Simulation summary

| formula | space group | method | result | measured |
|---|---|---|---|---|
| tetragonal vanadium antimonide V5Sb4 | I4/m | r²SCAN | μ_Sb -0.13 μB | - |
| TiNiIn | P-62m | r²SCAN | μ_Ti 0.34 μB | - |
| monoclinic vanadium manganese aluminum carbide V4Mn2Al3C3 | C2/c | r²SCAN | μ_Mn 2.60 μB | - |
| Mn2Ni9Ge | P4/mmm | r²SCAN | μ_Mn 3.55 μB | - |
| monoclinic YbV(AsO4)2 | C2/m | r2SCAN+U | μ_Yb -0.76 μB; μ_V 1.37 μB | - |
| monoclinic rubidium manganese hydride RbMnH4 | C2/m | r²SCAN | μ_Mn 2.48 μB | - |
| LiPu(HF2)2F2 | P21/c | r²SCAN | μ_Pu 4.40 μB | - |
| CeHSe | P63/mmc | r²SCAN | μ_Ce 0.93 μB | - |
| Am(BF4)2 | C2/m | r²SCAN | μ_Am 6.46 μB | - |
| triclinic AgSBr3 | P-1 | r2SCAN+rVV10 | μ_Ag -0.03 μB; μ_S 0.17 μB | - |
| rhombohedral cesium thorium neptunium selenide Cs4ThNp3Se8 | R-3m | r2SCAN+rVV10 | μ_Th 0.11 μB; μ_Np 3.80 μB | - |
| monoclinic barium zinc tin nitride Ba2ZnSnN | P21/m | r2SCAN+rVV10 | μ_Sn 0.07 μB; μ_N 0.03 μB | - |
| Sr2ZnNbO6 | P21/c | r²SCAN | μ_Zn 0.15 μB | - |
| monoclinic Tl3CmBr6 | P21/c | r2SCAN+rVV10 | μCm 6.74 μB | - |
| rhombohedral hafnium cobalt boride HfCo12B6 | R-3m | r²SCAN | μ_Hf -0.17 μB; μ_B -0.06 μB | - |
| monoclinic barium plutonium niobium oxide Ba2PuNbO6 | C2/m | r²SCAN | μ_Pu 4.25 μB; μ_Nb 0.07 μB | - |
| trigonal cesium sodium manganese chloride Cs3NaMn2Cl9 | P-3m1 | r2SCAN+U+rVV10 | μ_Mn 4.19 μB | - |
| hexagonal intermetallic LaY5Al3 | P-62m | r²SCAN | μ_La 0.20 μB | - |
| CeHg2In3Br6 | C2/m | r2SCAN+U | μ_Ce 1.01 μB | - |
| orthorhombic intermetallic Nb2MnRh3 | Cmmm | r²SCAN | μ_Nb -0.49 μB; μ_Mn 3.54 μB | - |
| monoclinic LiNpClF4 | C2/m | r²SCAN | μ_Np 2.53 μB | - |
| monoclinic lead indium neptunium bromide PbIn2NpBr8 | P2/m | r2SCAN+U | μ_Np 3.03 μB | - |
| CeCoSi | P4/nmm | r²SCAN | μ_Ce 0.88 μB; μ_Co -0.87 μB | ordered moment = 0.37 μB (tetragonal CeFeSi type, for Ce, 1.7 K, neutron powder diffraction) |
| orthorhombic intermetallic V3CrRu4 | Pmmm | r²SCAN | μ_Cr 2.83 μB | - |
| rhombohedral potassium mercury uranium chloride K2HgUCl6 | R3 | r2SCAN+U | μ_U 1.86 μB | - |
| orthorhombic YbCmS3 | Cmcm | r²SCAN | μ_Yb -0.71 μB; μCm 6.70 μB | - |
| monoclinic ordered Cs1.5K0.5TcO4 | C2/m | r²SCAN | μ_Tc 0.41 μB | - |
| monoclinic EuH2P2O7 | C2/c | r²SCAN | μ_Eu 6.75 μB | - |
| PuSbOS2 | P21/m | r2SCAN+rVV10 | μ_Pu 4.18 μB; μ_O -0.04 μB | - |
| Sr2EuCu2GaO7 | Ima2 | r²SCAN | μ_Eu 6.05 μB | - |
| Zr6CoNi | I4/mmm | r²SCAN | μ_Co 1.50 μB; μ_Ni -0.38 μB | - |
| orthorhombic potassium beryllium titanium sulfide KBeTiS3 | Cmcm | r²SCAN | μ_Ti 0.80 μB | - |